First-principles data

crystal & space group & system & method & remark & result & expt. \\
\hline
NbAlN$_{2}$Br$_{2}$ & No. 6 & +1% (100) biaxial strain, out-of-plane dimension fixed & PBE+D3(BJ) & - & mean nearest-neighbour distance 2.199 Å; shortest N nearest-neighbour distance 1.921 Å; longest N bond length in the first coordination shell 1.999 Å & - \\
baddeleyite TiO$_{2}$ & - & - & PBEsol & - & average distance from the Ti site to its 7 nearest neighbors 2.014 Å & - \\
Zr$_{2}$GeSiO$_{8}$ & No. 82 & uniaxial strain ε = -3% along [100] & HSE06@PBE & - & theoretical band gap 6.23 eV & - \\
Cd2SnSiN4 & Pc & - & MACE-MPA-0 (machine-learned potential) & - & bulk modulus 133 GPa & - \\
SnSiO$_{4}$ & No. 14 & - & PBEsol & - & theoretical min. direct gap 2.040 eV & - \\
TiHgNSb & No. 156 & pressure: 6 GPa & PBE & - & atomic volume 21.3 Å^3/atom & - \\
rock-salt HfN & No. 225 & - & PBEsol & - & DOS near E$_{F}$ (about ±0.2 eV) 0.302 states/eV per atom; average Fermi velocity 10.99 10⁵ m/s & - \\
MoSe$_{2}$ & - & ultrathin sheet, uniaxially strained in-plane by +2.4%, normal to a shortest lattice vector, remaining dimensions unchanged & LDA & - & minimum optical phonon frequency ω$_{min}$ at the Γ point (imaginary modes negative) 168.7 cm⁻¹ & - \\
L12 Al$_{3}$Hf & No. 221 & - & MACE-MPA-0 (machine-learned potential) & - & bulk modulus 116 GPa & - \\
BeCd$_{2}$S$_{2}$Se & No. 156 & - & PBEsol & - & electron band mass 0.14 m₀ & - \\
InSc$_{4}$Y$_{2}$N$_{7}$ & No. 107 & - & MACE-MPA-0+D3(BJ) (machine-learned potential) & - & atomic volume 12.5 Å^3/atom & - \\
InMn$_{2}$NaTe$_{4}$ & No. 121 & uniaxial strain ε = +1.5% along [110] & r2SCAN & - & electron band mass 0.73 m₀ & - \\
Mg$_{7}$Cd & No. 187 & - & PBEsol & - & atomic volume 21.9 Å^3/atom & - \\
TiCaBaO$_{4}$ & No. 107 & in the BaSrTiO$_{4}$ lattice & PBEsol & - & theoretical band gap 1.78 eV & - \\
BiGa & No. 129 & in the InBi lattice & rSCAN & - & DOS near E$_{F}$ (about ±0.4 eV) 0.399 states/eV per atom & - \\
PbSi3C4 & Amm2 & - & revPBE+D3(BJ) & - & electron band mass 0.30 m₀ & - \\
ZrO2 & P42/nmc & +3% uniaxial strain along [110] & GW (G₀W₀@PBE) & - & theoretical band gap 5.21 eV & unstrained ZrO2 (tetragonal, P42/nmc): band gap 5.8 eV \\
Pt$_{2}$GdHoGe$_{4}$ & No. 12 & - & PBE+U & - & atomic volume 19.8 Å^3/atom & - \\
L10 PtFe & No. 123 & - & PW91 & - & magnetic moment per atom 1.58 μB/atom & net moment 1.7 μB/atom \\
Ga$_{3}$AgLa & No. 119 & - & LDA & - & DOS near E$_{F}$ (about ±0.2 eV) 0.263 states/eV per atom & - \\
ZrHf$_{3}$O$_{8}$ & No. 115 & biaxially strained by -0.75% in the (100) plane & PBE0@PBE & - & theoretical min. direct gap 7.091 eV & - \\
HfNiGe & F-43m & +2% biaxial strain in the (001) plane & MACE-MPA-0+D3(BJ) (machine-learned potential) & - & elastic strain energy 10.36 meV atom⁻¹; mean biaxial stress (tension positive) 4.969 GPa & - \\
NbVO$_{4}$ & No. 65 & biaxially strained by -1% in the (100) plane & PBE & - & cell length a 6.647 Å; lattice parameter b 6.664 Å; unit-cell parameter c 2.971 Å; mass density 5.245 g/cm^3; mean nearest-neighbour distance 1.988 Å; shortest Nb nearest-neighbour distance 2.005 Å & - \\
PbScY & No. 139 & in the YScGe lattice & PET-OMat-S (machine-learned potential) & without LO-TO splitting & highest-frequency Γ mode without LO–TO splitting 250 cm⁻¹ & - \\
Zr$_{2}$Si$_{3}$CGe$_{4}$ & No. 160 & - & PBE & - & atomic volume 18.4 Å^3/atom & - \\
corundum V2O3 & R-3c & +3% shear strain between [11-20] and [1-100] & PBE & - & largest local magnetic moment (spin contribution) 1.051 μ_B & unstrained V2O3 (R-3c): ordered moment 1.2 μB (for V) \\
AlGaSe$_{3}$ & No. 8 & - & PBEsol & - & electron band mass 0.18 m₀ & - \\
Cd4SSeTe2 & P3m1 & - & Stillinger-Weber (force field) & - & atomic volume 29.9 Å^3/atom & - \\
ZnNi$_{4}$Zr & No. 216 & uniaxial strain ε = +1.6% along [001] & SevenNet-0 (machine-learned potential) & - & elastic strain energy 1.125 meV atom⁻¹; uniaxial normal stress (compression negative) 1.748 GPa & - \\
Sn$_{2}$Cu & No. 38 & pressure: 1.5 GPa & PBEsol & - & DOS near E$_{F}$ (about ±0.2 eV) 0.426 states/eV per atom & - \\
K3Cl2Br & P-3m1 & +2% biaxial strain in the (0001) plane & GW (G₀W₀@PBE) & - & theoretical band gap 7.08 eV & - \\
Na$_{2}$K$_{2}$OCl$_{2}$ & No. 139 & - & SevenNet-l3i5 (machine-learned potential) & - & elastic constant C$_{44}$ 6.29 GPa & - \\